Simulation summary

optB88-vdW+SOC gives Zr₂CoIr₃In₂ (C222) (+3% (010) biaxial strain) a magnetization M of 0.1 μB/atom.
DFT (PBEsol) gives Co₂ZnSn (Fm3̄m) a magnetization M of 0.1 μB/atom.
AM05 gives TiCrNiAl (F4̄3m) (+1.2% [001] uniaxial strain) a magnetization M of 0.3 μB/atom.
r²SCAN+rVV10 gives FeAl (Imma) (+3% biaxial strain parallel to (001), zero out-of-plane strain) a magnetization M of 1.1 μB/atom.
In the lab, unstrained MnPd5P (anti-CeCoIn5-type tetragonal, P4/mmm) shows a saturation moment per atom of 0.5714 μB (powder, 2 K, isothermal magnetization). HSE12 predicts that MnPd5P (P4/mmm) (on the lattice of MnNi5P) has a magnetization M of 0.6 μB/atom.
r2SCAN meta-GGA gives V₃S₂Se₄ (P3̄m1) (constrained to the Sn₃S₂Se₄ lattice) a magnetization M of 0.4 μB/atom.
r2SCAN meta-GGA predicts that YMnF₆ (Fm3̄m) has a magnetization M of 0.5 μB/atom.
HISS predicts that Cu₃V₂O₈ (P1̄) has a magnetization M of 0.2 μB/atom.
DFT (PBEsol) predicts that MgMn₂Au₂Sn (Imm2) (remark: not the ground state) has a magnetization M of 1.3 μB/atom.
optPBE-vdW predicts that Fr2MoAgCl6 (Fm-3m) has a magnetization M of 0.3 μB/atom.
r²SCAN+rVV10 gives CaInVF₆ (P312) (uniaxial strain ∥ [0001]: -2.25%, transverse dimensions constant) a magnetization M of 0.2 μB/atom.
TPSS predicts that TiTaMnNi (F4̄3m) (constrained to the TiTaMnIr lattice) has a magnetization M of 0.0 μB/atom.
When unstrained VPt3 (Cu3Au type, Pm-3m) is measured, the saturation moment per atom is 0.0253 μB (atomically ordered). MN15-L predicts that L12 VPt₃ (+2% [111] uniaxial strain) (remark: doubtful) has a magnetization M of 0.4 μB/atom.
HSE06 hybrid DFT gives Sn2CrMoS8 (P3m1) (remark: not the ground state) a magnetization M of 0.2 μB/atom.
DFT (PBEsol) gives VRuAuZn (F-43m) a magnetization M of 0.3 μB/atom.
r2SCAN meta-GGA predicts that CrNb2CN2 (Immm) (-1.5% biaxial strain in the (010) plane) has a magnetization M of 0.0 μB/atom.
SCAN+rVV10 gives CrAu₅ (P2/m) (remark: not the ground state) a magnetization M of 0.7 μB/atom.
In experiments on MnCo2Al (Fm-3m), the saturation moment per atom is 1.018 μB. r2SCAN meta-GGA predicts that MnCo₂Al (Fm3̄m) has a magnetization M of 1.0 μB/atom.
HSEsol gives Pd₄CuIn (P3m1) (constrained to the Ag₄CuIn lattice) a magnetization M of 0.1 μB/atom.
HSE06 hybrid DFT gives Y₃Fe₂Mg (P4/mmm) (remark: doubtful: it relaxed to a cell whose proportions differ from the given one's by over 8%) a magnetization M of 0.9 μB/atom.
DFT-LDA predicts that Ti₂Ru (P3̄m1) has a magnetization M of 0.0 μB/atom.
r2SCAN meta-GGA gives Na₂CoSnI₆ (R3) a magnetization M of 0.3 μB/atom.
DFT-LDA predicts that PtNi5 (P4/mmm) (on the lattice of CoNi5) has a magnetization M of 0.5 μB/atom.
DFT-LDA gives MoAgNi₂ (I4̄m2) (constrained to the MoRuNi₂ lattice) a magnetization M of 0.0 μB/atom.